{"formula": "rock-salt GaTe", "sg": "Fm-3m", "case": "sheared by +2.25% between the [001] and [110] axes", "xc": "PET-MAD-S 1.6 (machine-learned potential)", "remark": "without LO-TO splitting", "top optical phonon [cm⁻¹]": 71, "observed": "unstrained GaTe (monoclinic layered, C2/m): highest zone-centre phonon = 283 cm⁻¹ (single crystal, 300 K, micro-Raman)"}
{"formula": "NbNi4", "sg": "I4/m", "xc": "MACE-MPA-0 (machine-learned potential)", "remark": "without LO-TO splitting", "top optical phonon [cm⁻¹]": 220}
{"formula": "Mg2NiPd", "sg": "Fm-3m", "case": "on the lattice of Mg2NiCu", "xc": "r2SCAN meta-GGA", "remark": "doubtful: the cells may be in different spin or electronic states, so their differences needn't come from the stated change; without LO-TO splitting", "top optical phonon [cm⁻¹]": 321}
{"formula": "trigonal RuCoPbO6", "sg": "P312", "case": "pressurized to 6 GPa", "xc": "MACE-MPA-0 (machine-learned potential)", "remark": "without LO-TO splitting", "top optical phonon [cm⁻¹]": 595}
{"formula": "orthorhombic Al2Ga2SbAs3", "sg": "Pmm2", "case": "+1.5% (001) biaxial strain", "xc": "r2SCAN meta-GGA", "remark": "without LO-TO splitting", "top optical phonon [cm⁻¹]": 367}
{"formula": "rhombohedral CaYSeS", "sg": "R3m", "case": "sheared by +2.4% between the [0001] and [1-100] axes", "xc": "MACE-MPA-0 (machine-learned potential)", "remark": "without LO-TO splitting", "top optical phonon [cm⁻¹]": 253}
{"formula": "ZrAuIn2", "sg": "P4/mmm", "xc": "rev-vdW-DF2", "remark": "without LO-TO splitting", "top optical phonon [cm⁻¹]": 195}
{"formula": "rhombohedral C", "sg": "R-3m", "xc": "vdW-DF3-opt1", "remark": "doubtful: the k-mesh, or the interpolation on it, may be too coarse; without LO-TO splitting", "top optical phonon [cm⁻¹]": 1585, "observed": "C (diamond, Fd-3m): highest zone-centre phonon = 1332 cm⁻¹ (single crystal, Raman)"}
{"formula": "orthorhombic WMoIrAl", "sg": "Pmmm", "xc": "GGA-PBEsol", "remark": "without LO-TO splitting", "top optical phonon [cm⁻¹]": 347}
{"formula": "monoclinic CdHgBi2As2", "sg": "Pm", "xc": "r2SCAN meta-GGA", "remark": "doubtful: this method may have relaxed the cell to another structure than the given one; without LO-TO splitting", "top optical phonon [cm⁻¹]": 170}
{"formula": "Na4H2O2BrCl", "sg": "Pm", "case": "-3% uniaxial strain along [010], other dimensions held", "xc": "HSE06 hybrid DFT", "remark": "without LO-TO splitting", "top optical phonon [cm⁻¹]": 3820}
{"formula": "trigonal InAl5AsSb5", "sg": "P3m1", "case": "pressurized to 1.5 GPa", "xc": "GGA-PBEsol", "remark": "without LO-TO splitting", "top optical phonon [cm⁻¹]": 364}
{"formula": "cubic Gd3ScO", "sg": "Pm-3m", "xc": "HISS", "remark": "not the ground state; without LO-TO splitting", "top optical phonon [cm⁻¹]": 263}
{"formula": "1:2 ordered perovskite Ba3CaTa2O9", "xc": "GGA-PBEsol", "remark": "without LO-TO splitting", "top optical phonon [cm⁻¹]": 822}
{"formula": "CsRbS", "sg": "P42/mmc", "xc": "GGA-PBEsol", "remark": "without LO-TO splitting", "top optical phonon [cm⁻¹]": 177}
{"formula": "InGa3P4", "sg": "Pm", "case": "at 1.5 GPa", "xc": "HSE06 hybrid DFT", "remark": "without LO-TO splitting", "top optical phonon [cm⁻¹]": 395}